Calculated properties

crystal & space group & case & functional & remark & cell volume per atom [Å^3/atom] & lab value \\
\hline
Lu2 S1 Te1 & R3m, #160 & - & DFT (LDA) & - & 22 & - \\
C4H12Cl2CoN20 & P4nc, #104 & external pressure of 16 GPa & DFT-PBEsol & - & 7 & C4H12Cl2CoN20 (P4nc) at ambient pressure: volume 10.23 Å³/atom (153 K, diffraction) \\
rock salt uranium antimonide & - & - & DFT-HSE06 & - & 33 & volume 29.66 Å³/atom (diffraction) \\
Ca2 In3 O8 Sc1 & Cm, #8 & - & MACE-MPA-0 (machine-learned potential) & - & 13 & - \\
Co1 H6 K2 Mg1 & P-3m1, #164 & external pressure of 2.5 GPa & r2SCAN+rVV10 & - & 12 & - \\
S3 Se1 Sn2 & Cm, #8 & - & DFT (LDA) & - & 22 & - \\
Ag3 Pd3 Sn2 & R3m, #160 & - & WC & - & 17 & - \\
Hf1 Nb1 Pb1 Ti1 & P4mm, #99 & - & N12 & - & 20 & - \\
In1 Pt1 Si1 & Pnma, #62 & - & DFT-r2SCAN & - & 18 & - \\
F6 Nb1 Sr1 & Fm-3m, #225 & -3.6% [110] uniaxial strain & MS2 & - & 21 & - \\
Ca1 Cl2 I2 Rb2 & I4/mmm, #139 & - & PET-MAD-S 1.6 (machine-learned potential) & - & 38 & - \\
H4 Sr1 Ti1 & R-3m, #166 & external pressure of 6 GPa & r2SCAN+SOC & - & 10 & - \\
Mo1 O8 Ta2 & Cmm2, #35 & (100) biaxial strain, ε = +0.8% & DFT-PBEsol & - & 14 & - \\
Ni2MnGa & I4/mmm & - & TPSS & - & 12 & - \\
Co2O3 & Ia-3 & - & DFT (LDA) & - & 8 & - \\
Zn5Al2 & C2/c & - & DFT-PBEsol & - & 15 & - \\
C16H16N2S4 & P-1, #2 & - & rVV10 & - & 11 & - \\
Co2 Ga1 Ge1 Pt1 & Amm2, #38 & external pressure of 6 GPa & MACE-MPA-0 (machine-learned potential) & - & 15 & - \\
Rb2MoOCl5 & I4mm & +1% biaxial strain in the (110) plane & DFT-PBEsol & - & 27 & - \\
Al1 As1 P1 Sb1 & Cm, #8 & - & DFT-PBEsol & - & 24 & - \\
O8 Ti1 Zr3 & P-43m, #215 & - & DFT-r2SCAN & - & 11 & - \\
Be1 Mg3 S3 Te1 & Amm2, #38 & - & PET-OMAD-S+D3(BJ) (machine-learned potential) & - & 22 & - \\
Al2 In1 La1 O6 & R32, #155 & - & DFT-r2SCAN & - & 10 & - \\
Ti2WPt3 & P3m1 & at 3 GPa & DFT-r2SCAN & doubtful & 15 & - \\
HfWO4 & P4/nmm & - & DFT-PBEsol & - & 10 & - \\
Mn1 Mo2 & I4/mmm, #139 & - & DFT-r2SCAN & not the ground state & 15 & - \\
Hf2 Mo3 N6 Zr1 & P-62m, #189 & - & TPSS & - & 11 & - \\
Pb3 Se4 Te2 Zn3 & P3m1, #156 & - & DFT-PBEsol & - & 31 & - \\
CI3F3Si & C2/m & at 4.5 GPa & PET-OMAD-S+D3(BJ) (machine-learned potential) & - & 21 & - \\
Sn2Cd3S3Se2 & R3m & - & DFT-PBEsol & - & 29 & - \\
Ge2 N2 O1 & Cmc21, #36 & +0.75% [100] uniaxial strain & PET-MAD-S 1.6 (machine-learned potential) & - & 14 & unstrained Ge2 N2 O1 (Cmc21): volume 13.68 Å³/atom (diffraction) \\
Ag2 S3 Sn1 Te1 Zn1 & Cm, #8 & - & MACE-MPA-0 (machine-learned potential) & - & 26 & - \\